- Sb2POCl (P4/nmm): PBE D(E) averaged from about 0.2 eV below to about 0.2 eV above EF 0.185 states/eV per atom
- brookite TiO2 (Pbca), (010) surface, 4.6 Å film: PBEsol surface energy per unit area 0.79 J/m^2; vs experimental value: TiO2 (brookite, Pbca): mean surface energy 1 J/m² (calorimetry)
- SrRuO3 (Cmcm): r2SCAN computed band gap Eg 0.00 eV; vs experimental value: SrRuO3 (Pnma): band gap 0 eV (a metal, no gap)
- W2MoSi6 (C2/m), (100) surface plane, 17.6 Å thin film: PBEsol D(E) averaged from about 0.2 eV below to about 0.2 eV above EF 0.242 states/eV per atom
- WSTe (P-6m2), neutral tungsten vacancy defect (Vac_{W}) (next to 6 S), 36 atoms per supercell: rVV10 (remark: doubtful) total spin moment ms of the cell 0.458 μ_B, maximum site-projected spin moment 0.069 μ_B
- Mg4PbP2As2 (P4/mmm), neutral Mg-on-Pb antisite, 36-atom cell: revPBE+D3(BJ) (remark: doubtful) D(E) averaged from about 0.4 eV below to about 0.4 eV above EF 0.477 states/eV per atom
- Pd3P (Pnma), (010) surface plane, 3.7 Å thin film: PW91 D(E) averaged from about 0.2 eV below to about 0.2 eV above EF 0.773 states/eV per atom
- KInS2 (I-42d), (110) surface plane, 7.6 Å thin film: PBE ionisation energy 5.01 eV
- zincblende CdO, (110) surface plane, 9.1 Å thin film: optB88-vdW surface energy per unit area 0.94 J/m^2; vs experimental value: CdO (Fm-3m): mean surface energy 0.5 J/m² (rough surface enthalpy from heat of dissolution of powder, heat of solution calorimetry)
- AlCu (R-3m), aluminum-site zinc (Zn_{Al}), site fraction 1/16: r2SCAN (remark: doubtful: it includes the strain energy of another functional's geometry) energy of substitution 0.17 eV
- ordered Ge0.25Si0.75O2 (C2), silicon-site boron (B_{Si}) (site 2 of 2), site fraction 1/6: PBE total spin moment ms of the cell 1 μ_B, maximum site-projected spin moment 0.223 μ_B
- Ti3VSi2C2 (P3m1), neutral carbon vacancy defect (Va_{C}) (next to 3 Ti and 3 V), 32 atoms per supercell: r2SCAN (remark: doubtful: the average over energy may be far from the value at the Fermi level itself, and can even change the other way) D(E) averaged from about 0.4 eV below to about 0.4 eV above EF 0.502 states/eV per atom
- Ga6As5N (P31m): LDA (remark: doubtful: it includes the strain energy of another functional's geometry) mixing energy relative to GaN and GaAs in the P63mc structure 81.22 meV/atom
- FeNiB2 (Pmc21), (010) surface, 3.9 Å film: PBE (remark: doubtful) surface energy per unit area 2.63 J/m^2
- MoPb2 (P6222), (0001) surface plane, 10.1 Å thin film: PBEsol surface energy per unit area 0.16 J/m^2
- Ba2YCu3O8 (P4/mmm), oxygen-site sulfur (S_{O}) (site 1 of 3), 12.5% S-doped: r2SCAN D(E) averaged from about 0.4 eV below to about 0.4 eV above EF 0.506 states/eV per atom
- Li3LaBi2, (10-10)-oriented slab, around 12 angstroms thick, outermost lithium swapped out for indium: PBEsol average nearest-neighbor distance 2.917 angstrom, vertical height h between the lowest and highest atoms 11.44 angstrom, distance from a substituted site to the nearest host atom in the film 2.999 angstrom
- Sr2Pb2Bi2AsCl3 (Cm): HSE06 (remark: doubtful: it includes the strain energy of another functional's geometry) mixing energy relative to Sr2Pb2As3Cl3 and Sr2Pb2Bi3Cl3 in the Cm structure -6.590 meV/atom
- NbSiAs (P4/nmm): PBEsol formation enthalpy -0.68 eV atom⁻¹
- GaAlO3 (R3c), aluminum-site lead (Pb_{Al}), site fraction 1/8: BLYP total spin moment ms of the cell 0.926 μ_B, maximum site-projected spin moment 0.245 μ_B
- HfTaC2 (Cm): PBEsol formation enthalpy -0.89 eV atom⁻¹
- CdTe, (110) surface plane, 4.5 Å thin film: HSE06 computed band gap Eg 2.80 eV; vs experimental value: bulk CdTe (F-43m): band gap 1.44 eV (298 K)
- ZrTiSe3Te (Pm): LDA D(E) averaged from about 0.2 eV below to about 0.2 eV above EF 0.301 states/eV per atom
- Ag12Sn3Sb (Pmm2): SevenNet-l3i5 (machine-learned potential) bulk modulus B0 78 GPa
- Ti2TaNbSi8 (Pm): PBEsol computed band gap Eg 0.00 eV
- ferroelectric LiTaO3 (R3c): PBE mass density 7.238 g/cm³, average nearest-neighbor distance 1.956 angstrom, length of lattice vector a 5.191 angstrom, c lattice constant 13.91 angstrom, average nearest-neighbor distance around Ta (CN = 3) 1.930 angstrom; vs experimental value: density 7.45 g/cm³ (trigonal, single crystal, 298 K), a = 5.15, c = 13.756 Å (298 K, powder XRD)
- CsGeBrCl2 (Cm): PBE mixing energy relative to CsGeCl3 and CsGeBr3 in the R3m structure 1.249 meV/atom
- WVN2 (P-3m1), (10-10) surface, 7.3 Å film: PBE D(E) averaged from about 0.2 eV below to about 0.2 eV above EF 0.664 states/eV per atom
- CoPdGe (P4/nmm), (100) surface plane, 3.6 Å thin film: PBEsol average nearest-neighbor distance 2.414 angstrom, geometric slab thickness excluding atomic radii 2.248 angstrom, minimum atomic pair distance r_min 2.311 angstrom
- InS (C2/m), sheet, 2 layers: PBE+D3(BJ) electron affinity 3.86 eV
- NaCuO2 (C2/m): LDA+U (remark: doubtful: it relaxed to a cell whose proportions differ from the given one's by over 8%) computed band gap Eg 0.65 eV
- ordered W0.5Mo0.5Se2 (C2/m), two-dimensional structure, 3-layer-thick film: PBE+D3(BJ) average nearest-neighbor distance 2.530 angstrom, vertical height h between the lowest and highest atoms 16.14 angstrom, mean interlayer d-spacing 6.391 angstrom